1. Al2Mg2S3Te2 (space group P-3m1): DD-r2SCANH computed lowest direct band-gap energy E_dir 4.195 eV
2. ZnMg5O6 (space group P-6m2), at p = 8 GPa: PBEsol0 computed lowest direct band-gap energy E_dir 5.513 eV
3. InAl3P2Bi2 (space group Cmm2): r2SCAN meta-GGA computed lowest direct band-gap energy E_dir 0.343 eV
4. HgMg3S2Te2 (space group P3m1): HSE06 hybrid DFT computed lowest direct band-gap energy E_dir 1.305 eV, reciprocal of the direction-averaged inverse hole effective mass 0.299 mₑ
5. PdSrH6 (space group R-3m), uniaxial strain ε = -1.5% along [0001]: r2SCAN meta-GGA computed lowest direct band-gap energy E_dir 2.898 eV
6. ordered AlP0.5Sb0.5 (space group R3m), at p = 3 GPa: MS-B86bl computed lowest direct band-gap energy E_dir 0.924 eV
7. HfScYMgO6 (space group R3), (0001)-plane biaxial strain: -3.6%, cell clamped out of plane: DFT-LDA computed lowest direct band-gap energy E_dir 4.647 eV
8. CuPt-ordered Ga0.5Al0.5As (space group R3m), (0001) plane strained biaxially by -1.5%: evGW0@r2SCAN computed lowest direct band-gap energy E_dir 2.210 eV
9. B1 YN, (001) plane strained biaxially by +1.5%: vdW-DF computed lowest direct band-gap energy E_dir 0.779 eV; vs expt.: unstrained YN (Fm-3m): smallest direct gap 1.45 eV (powder, optical absorption edge)
10. Ga2InBN4 (space group Pm): HSE06 hybrid DFT computed lowest direct band-gap energy E_dir 2.208 eV
11. Ga6InAs7 (space group I-4m2): GW (G0W0@r2SCAN) computed lowest direct band-gap energy E_dir 1.246 eV
12. HgBe3S2Se2 (space group Pmm2): PBE0 computed lowest direct band-gap energy E_dir 3.153 eV
13. AlIn5Sb6 (space group Pmm2): HSE06 hybrid DFT computed lowest direct band-gap energy E_dir 0.559 eV
14. wurtzite CdTe, uniaxial strain ε = -0.5% along [0001]: HSE06 hybrid DFT computed lowest direct band-gap energy E_dir 1.562 eV, E_strain 0.150 meV atom⁻¹, σ (uniaxial, tension positive) -0.274 GPa; vs expt.: CdTe (P63mc): band gap 1.47 eV (film, UV-Vis absorption)
15. BiPS2I2 (space group Pm): r2SCAN meta-GGA computed lowest direct band-gap energy E_dir 1.310 eV
16. ordered GeS0.5Te1.5 (space group Cm), (001) plane strained biaxially by +1.6%: HISS (remark: doubtful: a label or description may not fit the structure that was computed) computed lowest direct band-gap energy E_dir 1.185 eV
17. Al2CuAgTe4 (space group I-4), (100)-plane biaxial strain: +3%, cell clamped out of plane: r2SCAN meta-GGA computed lowest direct band-gap energy E_dir 1.293 eV
18. Cd2BeO3 (space group Imm2), with the lattice vectors of BeZn2O3: HSE06 hybrid DFT computed lowest direct band-gap energy E_dir 2.295 eV
19. Al2ZnSe4 (space group P-42m): MS1 computed lowest direct band-gap energy E_dir 2.661 eV; vs expt.: Al2ZnSe4 (I-4): band gap 3.68 eV (single crystal, 10 K, direct, from A exciton series limit, E||c, excitonic reflection spectra)
20. dolomite-type BaB2SnO6: r2SCANh computed lowest direct band-gap energy E_dir 5.837 eV
21. AlIn3P2As2 (space group P3m1), uniaxial strain ε = -1.5% along [1-100]: TASK computed lowest direct band-gap energy E_dir 1.484 eV
22. Cs2PoI6 (space group I4/m), +4.5% biaxial strain in the (001) plane: TASK computed lowest direct band-gap energy E_dir 2.641 eV
23. GaSb3Se3Te3 (space group Pm), with the lattice vectors of InSb3Se3Te3: r2SCAN+rVV10 computed lowest direct band-gap energy E_dir 0.809 eV
24. AlBN2 (space group P3m1), [11-20]–[1-100] shear strain: +6.75%: DFT (PBEsol) computed lowest direct band-gap energy E_dir 4.638 eV